Computed values

r2SCAN predicts that Y5N in R-3m (-2.25% uniaxial strain along [1-100]) has a volume of 26.6 Å³ per atom.
r2SCAN gives Ag$_{12}$FeIn$_{3}$ in P4/mmm, #123 a volume of 17.9 Å³ per atom.
r2SCAN predicts that CoRu$_{4}$V$_{5}$ in P4/mmm, #123 (-2.25% equibiaxial strain in (001)) has a volume of 13.0 Å³ per atom.
r2SCAN predicts that CHf$_{2}$Se MAX phase has a volume of 15.8 Å³ per atom.
r2SCAN predicts that thortveitite-type magnesium diarsenate in C2/m, #12 (+2% [010] uniaxial strain) has a volume of 11.9 Å³ per atom. As measured, unstrained Mg2As2O7 (C2/m) has a volume of 11.77 Å³/atom (diffraction).
r2SCAN gives Cd$_{2}$NiPd$_{5}$ in I4/mmm, #139 a volume of 15.5 Å³ per atom.
MACE-MPA-0 (machine-learned potential) predicts that CuO$_{8}$P$_{2}$Sr$_{2}$ in C2/m, #12 has a volume of 14.8 Å³ per atom.
rVV10 gives vanadium trifluoride in C2/m, #12 a volume of 13.6 Å³ per atom. Measurements on VF3 (R-3c) find a volume of 12.95 Å³/atom (diffraction).